With r²SCAN, we obtain for AuCu₅Sn₆ (#164) an average volume per atom of 19.3 Å^3/atom.

Calculations on SiGe (#156) with optB88-vdW yield a stiffness matrix element C33 of 159.4 GPa and a stiffness matrix element C44 of 50.15 GPa.

Calculations on CaCdBr₄ (#10) (-3% [001] uniaxial strain) with PET-OMAD-S+D3(BJ) (machine-learned potential) yield a strain energy of 2.659 meV per atom and an axial stress under uniaxial loading (tensile positive) of -0.999 GPa.

With r2SCAN+rVV10, we obtain for WMo₃Te₈ (#6) (remark: doubtful: it includes the strain energy of another functional's geometry) a formation energy of -0.24 eV/atom.

Calculations on Ni₃AgCuIn (#187) with GGA-PBEsol yield an average volume per atom of 13.3 Å^3/atom.

With GGA-PBEsol, we obtain for InAlO₃ (#155) (-4.5% biaxial strain parallel to (0001)) a lattice strain Δd/d_0 of the (0001) planes of 4.043 %.

Calculations on Hf₃ZrSe₈ (#12) (+2% biaxial strain parallel to (100), zero out-of-plane strain) with HSE yield a calculated E_g (direct) of 1.370 eV.

Calculations on a nanosheet of GaSnSbS₄ with GGA-PBEsol (remark: doubtful) yield an electron affinity χ of 4.69 eV.

With SCAN, we obtain for InScN₂ (#115) a harmonic mean of the directional hole effective masses of 1.116 m_e.

With PET-OMat-S (machine-learned potential), we obtain for HfWVC3 (P3m1) a formation energy of -0.44 eV/atom.

Calculations on EuGe2 (P6/mmm) (+3% biaxial strain in the (0001) plane) with r²SCAN yield a net magnetization of 2.33 μB per atom.

With PET-OMat-S (machine-learned potential), we obtain for Co₉Rh (#38) (remark: without LO-TO splitting) a highest Γ-point phonon frequency of 260 cm-1.

Calculations on WMoO₆ (#6) with revPBE yield a calculated E_g (direct) of 2.305 eV.

With optB88-vdW, we obtain for HfNbTi₂Si₄ (#47) (remark: doubtful: it includes the strain energy of another functional's geometry) a formation energy of -0.38 eV/atom.

With r²SCAN, we obtain for CoPd (#221) (remark: doubtful: it includes the strain energy of another functional's geometry) an energy relative to the P-6m2 phase of -9.61 meV per atom.

In experiments on CdZn3O4 (alloy, P63mc), the band gap is 2.46 eV (film, near-band-edge luminescence). Calculations on CdZn₃O₄ (#8) (+3.6% biaxial strain parallel to (001)) with PBE0@PBE yield a calculated E_g (direct) of 2.535 eV.

With r²SCAN, we obtain for CaZnO₂ (#187) an electron band mass of 0.24 m_e.

With LDA, we obtain for IrCo₃ (#187) (+2% biaxial strain parallel to (0001), zero out-of-plane strain) a DOS near E_F (about ±0.2 eV) of 1.375 states/eV per atom, an average v_F of 2.528 10⁵ m/s, a spin polarization around the Fermi energy of 2.48 % and a largest atomic spin magnetic moment of 1.646 μB.

Calculations on La₂Mn₃Al₉ (#63) with GGA-PBE yield a largest atomic spin magnetic moment of 2.640 μB.

Calculations on Fe3NiP4 (Pm) with optB88-vdW yield an average volume per atom of 11.8 Å^3/atom.

With PET-OMat-S (machine-learned potential), we obtain for MoNb2N3 (P-3m1) a formation energy of -0.64 eV/atom.

Calculations on delafossite InCuO2 (R-3m) with GGA-PBE yield a calculated bandgap energy of 0.25 eV.

Calculations on K₃Cl₂Br (#164) (-2% biaxial strain parallel to (0001)) with PBE0 yield a calculated bandgap energy of 6.56 eV.

Calculations on LaPd₃B (#221) with r²SCAN yield a DOS near E_F (about ±0.2 eV) of 0.809 states/eV per atom.

Calculations on LaIrSi₃ (#107) (-2.25% biaxial strain parallel to (110)) with r²SCAN (remark: without LO-TO splitting) yield a highest Γ-point phonon frequency of 402 cm-1.

Calculations on rhombohedral AgBiSe2 (R-3m) with LDA (remark: without LO-TO splitting) yield a highest Γ-point phonon frequency of 160 cm-1.

Calculations on Gd₁₂Co₆Sn (#204) with PBE+U yield a unit-cell edge length a of 9.831 Å.

Calculations on CoCuRh4O8 (F-43m) (-1.5% uniaxial strain along [001]) with GGA-PBEsol yield a net magnetization of 0.25 μB per atom.

Calculations on ZrTa₂TiSi₄ (#25) (+0.75% [010] uniaxial strain) with GGA-PBE yield a DOS near E_F (about ±0.2 eV) of 0.543 states/eV per atom, a strain energy of 0.357 meV per atom and an axial stress under uniaxial loading (tensile positive) of 0.879 GPa.

In experiments on NaSi2N3 (Cmc21), a = 9.468, b = 5.502, c = 4.878 Å (293 K, diffraction, on the paper's own axes). Calculations on NaSi₂N₃ (#36) (-0.8% [010] uniaxial strain) with GGA-PBEsol yield a unit-cell edge length a of 9.514 Å, a b-axis lattice constant of 5.459 Å, a lattice parameter c of 4.890 Å, a crystallographic density D_x of 3.170 g/cc, a ⟨d_NN⟩ of 1.828 Å and a d_min(Si–first shell) of 1.683 Å.

Measurements on La2O3 (Ia-3) find a volume of 18.62 Å³/atom (diffraction). With LAK, we obtain for A-type La₂O₃ an average volume per atom of 17.0 Å^3/atom.

Calculations on CdHgS₂ (#216) with MACE-MPA-0+D3(BJ) (machine-learned potential) yield an average volume per atom of 25.7 Å^3/atom.